cubic CuNi6Ge (space group Fm-3m) by r²SCAN → net magnetic moment 0.3 μB per atom
BaPdSnS4 (space group I4/mcm) by r²SCAN → shear modulus 12 GPa, Young's modulus 33 GPa
monoclinic yttrium oxyorthogermanate (space group C2/c) by HSE06 → calculated least direct gap 5.83 eV
Cs3LiCu2Te2S (space group Cmcm), Ni on Cu's site by the study of a defect (r2SCAN, along one configuration coordinate) → width of the defect's emission band at half its height, at 300 K 0.36 eV, defect's Huang-Rhys factor 23.4
AlPO4-31 (space group R-3) by HSE06 → calculated band gap 7.5 eV [experiment: AlPO4 (phase not stated): optical gap 8.1 eV]
tetragonal Hf5Ba3O13 (space group I-4m2) by r²SCAN → volume 14 Å³ per atom
ZrTa2C3 (space group Immm) by r²SCAN → bulk modulus 302 GPa
rhombohedral Zr5C3S2 (space group R-3m) by r²SCAN → volume 15 Å³ per atom
orthorhombic Pd3Nb (space group Pmmn) by r²SCAN → shear modulus 73 GPa, Young's modulus 196 GPa
YAg7Al6O14 (space group R-3) by r²SCAN → density 6.25 g/cm³, energy above competing phases 56 meV/atom, cohesive energy 5.22 eV/atom
BaBiO3 (space group P-1) by PBEsol → volume 17 Å³ per atom [experiment: BaBiO3 (C2/m): volume 16.51 Å³/atom (diffraction)]
tetragonal Sn2CdMgAs4 (space group I-4) by HSEsol → volume 27 Å³ per atom
La12OCl34 (space group P-1) by r²SCAN → formation energy -2.8 eV per atom
In6MoO12 (space group R-3), neutral O vacancy, O-rich by r²SCAN → formation energy 3.3 eV
triclinic Sn3SbI5Cl4 (space group P-1) by HSE06+D3 → volume 37 Å³ per atom
tetragonal PtNiTa (space group I4mm), (110) face, no spin by r²SCAN → surface energy 2.0 J/m²